Compound, Space group, Case, Theory, Remark, Result, measured
In4GaSb3N2, Imm2, -, PBE+D3(BJ), doubtful: it includes the strain energy of another functional's geometry, formation energy 0.1 eV per atom, -
gamma′-Fe2Ni2N, -, +2.4% biaxial strain in the (001) plane, MACE-MPA-0 (machine-learned potential), -, "energy relative to the unstrained cell 8.516 meV/atom; mean in-plane stress, positive in tension 5.462 GPa", -
cadmium zinc oxide CdZnO2, R3m, -, HSE06+D3(BJ), -, calculated band gap 1.4 eV, -
yttrium oxide Y2O3, R-3c, -, GGA-PBE, -, formation energy -3.6 eV per atom, Y2O3 (Ia-3): formation enthalpy -1906.7 kJ/mol
α-NaFeO2-type NaInO2, -, -, GGA-PBE, -, formation energy -1.6 eV per atom, -
GaBAsSb, R3m, at 1 GPa, DFT-LDA, -, density of states within about 0.2 eV of the Fermi level 0.348 states/eV per atom; mean Fermi velocity 9.147 10⁵ m/s, -
potassium cobalt iodide K2CoI4, P21/m, "+1.6% biaxial strain in the (001) plane, other dimensions held", GGA-PBEsol, doubtful, hole mass (harmonic mean over directions) 3.160 m_e, -
Si2CGe, P3m1, -, PET-MAD-S 1.6 (machine-learned potential), -, volume 15 Å³ per atom, -
cubic SrTiO3, -, at 12 GPa, rigid-ion Morse (force field), -, lowest optical phonon at the zone centre (negative if imaginary) 193.9 cm⁻¹, -
ZrRu6Si6, P6/mmm, -, BLYP, -, volume 15 Å³ per atom, -
MnP-type IrSi, -, -, r²SCAN, -, volume 14 Å³ per atom, volume 13.99 Å³/atom (diffraction)
tetragonal BaTiO3, -, -, SCAN, -, volume 13 Å³ per atom, volume 12.86 Å³/atom (diffraction)
Pb2SbAuTe5, P3m1, -, DFT-LDA, -, density of states within about 0.2 eV of the Fermi level 0.650 states/eV per atom, -
hafnium tantalum silicide HfTaSi, Pnma, -, GGA-PBEsol, -, volume 17 Å³ per atom, -
IrCo3GeSi3, R3, +3% uniaxial strain along [11-20], GGA-PBEsol, -, "energy relative to the unstrained cell 7.661 meV/atom; uniaxial stress, positive in tension 6.887 GPa", -
mercury manganese aluminum selenide HgMnAl4Se8, F-43m, -, GGA-PBEsol, not the ground state, volume 22 Å³ per atom, -